Computed values

- Nb4C3Ge (space group P63/mmc): PET-OMat-S (machine-learned potential) G_Hill 136.3 GPa, VRH Young's modulus 342.4 GPa, elastic tensor component C11 392.3 GPa, elastic tensor component C12 129.5 GPa, elastic tensor component C13 168.1 GPa, elastic tensor component C33 388.6 GPa
- Al3Ni (space group Pm-3m): SevenNet-0 (machine-learned potential) G_Hill 20.51 GPa, VRH Young's modulus 57.74 GPa, elastic tensor component C11 134.1 GPa, elastic tensor component C12 89.05 GPa, elastic tensor component C44 19.28 GPa, Hill-averaged Poisson ratio 0.407; vs experiment: Al3Ni (Pnma): Young's modulus = 138 GPa (single crystal, whisker, along its axis, median)
- InAl2P3 (space group P3m1), with the lattice vectors of InAl2As3: PET-MAD-S 1.6 (machine-learned potential) G_Hill 38.01 GPa, VRH Young's modulus 90.90 GPa, elastic tensor component C11 105.6 GPa, elastic tensor component C12 25.47 GPa, elastic tensor component C13 17.66 GPa, elastic tensor component C33 115.4 GPa
- BaSr2Hf3O9 (space group P4/mmm): PBEsol G_Hill 105.9 GPa, VRH Young's modulus 264.5 GPa, elastic tensor component C11 366.6 GPa, elastic tensor component C12 80.36 GPa, elastic tensor component C13 78.94 GPa
- TiAlN2 (space group P3m1): MACE-MPA-0 (machine-learned potential) G_Hill 70.16 GPa, VRH Young's modulus 185.9 GPa, elastic tensor component C11 309.2 GPa, elastic tensor component C12 126.0 GPa, elastic tensor component C13 141.6 GPa, elastic tensor component C33 195.5 GPa; vs experiment: Ti0.5Al0.5N (alloy): Young's modulus = 450 GPa (film, sputtered coating, approximate value, residual stress -1.5 GPa)
- TiSiO4 (space group F-43m): PBEsol G_Hill 25.50 GPa, VRH Young's modulus 71.26 GPa, elastic tensor component C11 138.5 GPa, elastic tensor component C12 104.6 GPa, elastic tensor component C44 33.50 GPa
- TaVN2 (space group Pmm2): PET-MAD-S 1.6 (machine-learned potential) G_Hill 241.3 GPa, VRH Young's modulus 568.3 GPa, Hill-averaged Poisson ratio 0.177, isotropic aggregate VP 7.475 km s⁻¹, vt (polycrystal) 4.681 km s⁻¹, Debye temperature derived from elastic moduli 717.3 K
- NiCu3 (space group Pm-3m): PW91 G_Hill 51.48 GPa, VRH Young's modulus 139.5 GPa, elastic tensor component C11 185.9 GPa, elastic tensor component C12 147.9 GPa, elastic tensor component C44 97.72 GPa, Hill-averaged Poisson ratio 0.355
- Al3NP2 (space group P3m1): MACE-MPA-0 (machine-learned potential) G_Hill 39.26 GPa, VRH Young's modulus 104.2 GPa, elastic tensor component C11 147.7 GPa, elastic tensor component C12 68.20 GPa, elastic tensor component C13 67.42 GPa, elastic tensor component C33 208.1 GPa
- Sn3N4 (space group P31c): PBE G_Hill 44.20 GPa, VRH Young's modulus 117.0 GPa, elastic tensor component C11 171.5 GPa, elastic tensor component C12 83.00 GPa, elastic tensor component C13 76.69 GPa; vs experiment: Sn3N4 (γ, spinel, Fd-3m): shear modulus = 64 GPa (nanoindentation)
- CaAl2TiO6 (space group P4/mmm): rigid-ion Morse (force field) G_Hill 59.39 GPa, VRH Young's modulus 161.8 GPa, elastic tensor component C11 241.8 GPa, elastic tensor component C12 204.2 GPa, elastic tensor component C13 134.8 GPa, elastic tensor component C33 330.1 GPa
- ordered GaSe0.5S0.5 (space group P-3m1): LDA G_Hill 20.91 GPa, VRH Young's modulus 52.39 GPa, elastic tensor component C11 112.7 GPa, elastic tensor component C12 29.69 GPa, elastic tensor component C13 11.26 GPa
- ScVPSb (space group P63mc): PET-MAD-S 1.6 (machine-learned potential) G_Hill 69.17 GPa, VRH Young's modulus 168.9 GPa, elastic tensor component C11 170.2 GPa, elastic tensor component C12 52.30 GPa, elastic tensor component C13 72.70 GPa, elastic tensor component C33 175.6 GPa
- ordered Sn1.5Ge0.5C (space group I-4m2): PET-OMat-S (machine-learned potential) G_Hill 39.77 GPa, VRH Young's modulus 101.8 GPa, elastic tensor component C11 120.9 GPa, elastic tensor component C12 55.17 GPa, elastic tensor component C13 57.75 GPa, elastic tensor component C33 110.7 GPa
- InGaSeTe (space group Cm): MACE-MPA-0 (machine-learned potential) G_Hill 19.28 GPa, VRH Young's modulus 50.42 GPa, Hill-averaged Poisson ratio 0.307, isotropic aggregate VP 3.348 km s⁻¹, vt (polycrystal) 1.766 km s⁻¹, Debye temperature derived from elastic moduli 197.8 K
- ordered CdS0.5Se0.5 (space group R-3m): SevenNet-0 (machine-learned potential) G_Hill 23.01 GPa, VRH Young's modulus 61.83 GPa, elastic tensor component C11 96.71 GPa, elastic tensor component C12 50.65 GPa, elastic tensor component C13 48.52 GPa, elastic tensor component C33 104.2 GPa
- Ni3Pd (space group Pmmn): MEAM (force field) G_Hill 75.74 GPa, VRH Young's modulus 200.2 GPa, E − E(Fm-3m) -146.8 meV atom⁻¹, Hill-averaged Poisson ratio 0.321, isotropic aggregate VP 5.443 km s⁻¹, vt (polycrystal) 2.793 km s⁻¹
- ordered Al0.8In0.2N (space group R-3m): PET-OMat-S (machine-learned potential) G_Hill 155.2 GPa, VRH Young's modulus 376.3 GPa, elastic tensor component C11 467.9 GPa, elastic tensor component C12 144.2 GPa, elastic tensor component C13 58.18 GPa, elastic tensor component C33 505.8 GPa
- Li2VNbSe6 (space group P4/m): PET-OMat-S (machine-learned potential) G_Hill 7.99 GPa, VRH Young's modulus 22.90 GPa, elastic tensor component C11 65.30 GPa, elastic tensor component C12 43.01 GPa, elastic tensor component C13 48.66 GPa, elastic tensor component C33 120.5 GPa
- CaTaNb2O6 (space group Amm2): SevenNet-l3i5 (machine-learned potential) G_Hill 40.50 GPa, VRH Young's modulus 110.5 GPa, Hill-averaged Poisson ratio 0.364, isotropic aggregate VP 5.402 km s⁻¹, vt (polycrystal) 2.498 km s⁻¹, Debye temperature derived from elastic moduli 357.6 K
- CdHgSSe (space group P3m1): PBEsol (remark: doubtful) G_Hill 14.34 GPa, VRH Young's modulus 39.62 GPa, elastic tensor component C11 75.17 GPa, elastic tensor component C12 49.51 GPa, elastic tensor component C13 40.71 GPa, elastic tensor component C33 87.24 GPa
- GaAlNP (space group Pmm2): PBE G_Hill 64.46 GPa, VRH Young's modulus 162.2 GPa
- double perovskite Ba2YNbO6: PET-OMat-S (machine-learned potential) G_Hill 76.68 GPa, VRH Young's modulus 192.9 GPa, elastic tensor component C11 260.4 GPa, elastic tensor component C12 69.07 GPa, elastic tensor component C44 66.10 GPa, Hill-averaged Poisson ratio 0.258; vs experiment: Young's modulus = 217 GPa (nanoindentation)
- In6PAs5 (space group P3m1): PBEsol G_Hill 26.54 GPa, VRH Young's modulus 68.97 GPa, elastic tensor component C11 98.29 GPa, elastic tensor component C12 39.88 GPa, elastic tensor component C13 33.54 GPa, elastic tensor component C33 105.0 GPa